DFT results

When NbRuRhGa intermetallic (P4mm, tetragonal) is calculated with r²SCAN+D3(BJ), the volume is 14.5 Å³/atom.
When InAl2PAs2 (I-4m2) (-0.75% biaxial strain in the (001) plane) is calculated with PET-OMat-S (machine-learned potential), the volume is 24.2 Å³/atom.
When ordered Cd₀.₅Zn₀.₅S (P3m1, trigonal) is calculated with DFT (PBE), the volume is 23.0 Å³/atom.
We ran DFT (PBE) on Na (P63/mmc) and found that its volume is 36.9 Å³/atom. Measurements on Na (P63/mmc) find a volume of 37.81 Å³/atom (5 K, diffraction).